Computed values

CHfN2Zr2 (space group I4mm, #107) by PBE → volume per atom 12.3 Å³/atom
GeSi3W2 (space group Pm, #6), -1.5% uniaxial strain parallel to [001] by SevenNet-l3i5 (machine-learned potential) → volume per atom 14.0 Å³/atom
cubic Laves phase Co2Nb by PBE → volume per atom 12.6 Å³/atom [observed: volume = 12.95 Å³/atom (diffraction)]
CNbSiTa (space group R3m, #160), at 10 GPa by PBEsol → volume per atom 13.3 Å³/atom
Fe5Ni3 (space group C222, #21), +1% isotropic strain within the (001) plane by EAM (force field) (remark: doubtful: it relaxed to a cell whose proportions differ from the given one's by over 8%) → volume per atom 11.1 Å³/atom
CSi2Te8Zr (space group P3m1, #156) by rev-vdW-DF2 → volume per atom 56.7 Å³/atom
HfMoN2 (space group P-6m2), +1.6% biaxial strain in the (10-10) plane by MACE-MPA-0 (machine-learned potential) → volume per atom 11.3 Å³/atom
N2SeTi2 (space group Cmc2_1, #36) by PBEsol → volume per atom 18.2 Å³/atom
GeO4Si (space group P1, #1), P1 ordering, 50% unlike pairs by SevenNet-l3i5+D3(BJ) (machine-learned potential) → volume per atom 15.5 Å³/atom
alpha-trisilicon tetranitride, at 1.5 GPa by PET-OMAD-S (machine-learned potential) → volume per atom 10.5 Å³/atom [observed: Si3N4 (P31c) at ambient pressure: volume = 10.49 Å³/atom (diffraction)]
Al2AsBSb2 (space group P3m1, #156) by SevenNet-l3i5 (machine-learned potential) → volume per atom 24.0 Å³/atom
AsIn3P2 (space group P3m1, #156), -0.5% isotropic strain within the (0001) plane by r2SCAN → volume per atom 26.4 Å³/atom